| formula | symmetry | system | method | computed VBM–CBM gap [eV] | measured |
|---|---|---|---|---|---|
| zinc-blende SiGe | - | under biaxial strain of +1% in the (001) plane, other dimensions fixed | DFT (PBE) | 0.49 | Si0.5Ge0.5 (alloy, amorphous): optical gap 1.45 eV (film, hydrogenated a-Si,Ge:H, about 50 at.% Ge, glow discharge, Tauc plot) |
| Bi2LuO4I | P4/mmm | - | HSE06@PBE | 2.38 | - |
| ZrSiO4 | I41/amd | - | DFT-LDA | 4.78 | band gap 6.5 eV (body-centred tetragonal, approximate) |
| BaMg2Bi2 | C2/m | - | HSE06@PBE | 1.18 | - |
| NaCl-type calcium sulfide | - | uniaxial [001] strain of -2% | PBE0@PBE | 4.12 | unstrained CaS (Fm-3m): band gap 4.4 eV (indirect) |
| wurtzite MgSe | P63mc | at 6 GPa | GW (G0W0 from PBE) | 4.52 | MgSe (zincblende, F-43m) at ambient pressure: band gap 4.0 eV |
| half-Heusler TaCoSn | F-43m | - | GW (G0W0 from PBE) | 1.27 | - |
| HfTa3C4 | P4/mmm | - | revPBE | 0.00 | - |
| 2H-copper indium oxide | P63/mmc | - | hybrid DFT (HSE06) | 1.72 | - |
| AlBNP | P3m1 | - | hybrid DFT (HSE06) | 2.13 | - |
| GaBPSb | P3m1 | - | DFT (r2SCAN) | 0.86 | - |
| lithium scandate | I41/amd | - | DFT (r2SCAN) | 4.51 | - |
| Mg2CaAs2 | P-3m1 | biaxial ε∥ = +1.5%, (0001) plane | HSE06@PBE | 1.80 | - |
| tetragonal perovskite PTO | - | biaxial ε∥ = -1.6%, (001) plane | hybrid DFT (HSE06) | 2.99 | - |
| RuNiAl2 | P4/mmm | - | DFT-LDA | 0.00 | - |
| lonsdaleite silicon | - | uniaxial [11-20] strain of +0.8% | GW (G0W0 from PBE) | 0.83 | unstrained Si (4-layer polytype, P63/mmc): band gap 1.2 eV (optical transmission) |
| wurtzite GaN | P63mc | -3% uniaxial strain along [0001] | GW (G0W0 from PBE) | 3.18 | unstrained GaN (P63mc): band gap 3.42 eV (direct) |
| hcp Cd | P63/mmc | +1.5% biaxial strain in the (10-10) plane, other dimensions held | DFT (PBE) | 0.00 | unstrained Cd (P63/mmc): band gap 0 eV (a metal, no gap) |
| ZrO2 | P42/nmc | +2% uniaxial strain along [110] | GW (G0W0 from LDA) | 5.54 | unstrained ZrO2 (tetragonal, P42/nmc): band gap 5.8 eV |
| zinc-blende BeS | F-43m | +1.5% uniaxial strain along [111] | r²SCAN0 | 4.99 | unstrained BeS (F-43m): band gap 5.5 eV |
| tetragonal rutile tin dioxide | - | biaxial ε∥ = +3%, (001) plane | GW (G0W0 from PBE) | 1.91 | unstrained SnO2 (P42/mnm): band gap 3.6 eV (300 K, optical) |
| inverse perovskite InLa3N | - | - | TPSS | 0.00 | - |
| potassium iodide | Fm-3m | - | hybrid DFT (HSE06) | 4.91 | band gap 6.0 eV (rocksalt) |
| calcium selenide | Fm-3m | at the lattice parameters of CaS | GW (G0W0 from PBE) | 3.08 | unstrained CaSe (NaCl type, Fm-3m): band gap 3.85 eV (single crystal, 2 K, indirect, X conduction band to Γ valence band) |
| Hg2TeS | P-4m2 | - | DFT-LDA | 0.00 | - |
| V2ZrC3 | I4/mmm | at the lattice parameters of ZrTa2C3 | DFT (PBEsol) | 0.00 | - |
| Al3PAs2 | P3m1 | biaxial ε∥ = +2%, (10-10) plane | HSE06+D3(BJ) | 1.86 | - |
| C16 NiZr2 | - | at the lattice parameters of Zr2Si | DFT (PBE) | 0.00 | unstrained NiZr2 (I4/mcm): band gap 0 eV (a metal, no gap) |
| zinc-blende cadmium selenide | - | uniaxial [001] strain of -0.8% | PW91 | 0.46 | unstrained CdSe (zincblende, F-43m): band gap 1.7 eV (300 K) |
| galena (lead(II) sulfide) | Fm-3m | under biaxial strain of +3% in the (001) plane, other dimensions fixed | DFT (PBE) | 0.60 | unstrained PbS (cubic, Fm-3m): band gap 0.41 eV (298 K) |
| Bi2Sr2Ca | P-3m1 | - | HSE06@PBE | 0.65 | - |
| NiRu | R-3m | - | rSCAN | 0.00 | - |